DFT results

* ZrO2 (space group P42/nmc): PW91 calculated minimum direct band gap 4.118 eV [experiment: ZrO2 (tetragonal, P42/nmc): smallest direct gap = 5.87 eV (film, nanostructure, 5 nm layers in Al2O3 nanolaminate, Al2O3 absorption subtracted, optical transmission and reflection)]
* HfIr$_3$(111) surface (space group Pm$\bar{3}$m), slab thickness = 4.5 Å: GGA-PBEsol electronic density of states near the Fermi level (within about 0.2 eV) 0.791 states/eV per atom
* Na$_3$Au (space group Fm$\bar{3}$m): GGA-PBEsol calculated E$_{gap}$ 0.0 eV
* ordered W$_{0.25}$Mo$_{0.75}$N(11$\bar{2}$0) surface (space group P$\bar{6}$m2), slab thickness = 4.3 Å: GGA-PBEsol calculated E$_{gap}$ 0.0 eV
* monoclinic aluminum niobate: GGA-PBE a-axis lattice constant 12.26 Å, lattice constant b 3.796 Å, c 6.542 Å, mass per unit volume 4.212 g cm⁻³, mean nearest-neighbour distance 1.876 Å, lattice parameter β (conventional cell) 107.8 degrees [experiment: a = 12.156, b = 3.735, c = 6.489 Å (X-ray powder diffraction, on the paper's own axes)]
* ordered W$_{0.5}$Mo$_{0.5}$Si$_2$ (space group Cmmm): GGA-PBE volume 14 Å3/atom
* Ca10ZnCdO12 (space group C2/m): revPBE+D3(BJ) (remark: doubtful) direction-averaged hole mass m$_h$ (harmonic mean) 1.404 m_e
* TiPBr (space group P3m1), two-dimensional crystal, layer count 3: HSE calculated minimum direct band gap 0.865 eV
* L12 TiNi$_3$(111) surface (space group Pm$\bar{3}$m), slab thickness = 8.2 Å: r²SCAN mean nearest-neighbour distance 2.461 Å, height difference between the highest and lowest nuclei in the film 6.107 Å, shortest interatomic distance 2.427 Å
* CaSn$_3$Te$_4$ (space group Pm$\bar{3}$m): GGA-PBEsol calculated E$_{gap}$ 0.0 eV
* BP (space group P63/mmc), sheet, 2 layers: vdW-DF-cx cleavage energy 0.5 J m⁻²
* BeMg$_2$S$_2$Se (space group P3m1): r²SCAN a-axis lattice constant 3.869 Å, c 9.675 Å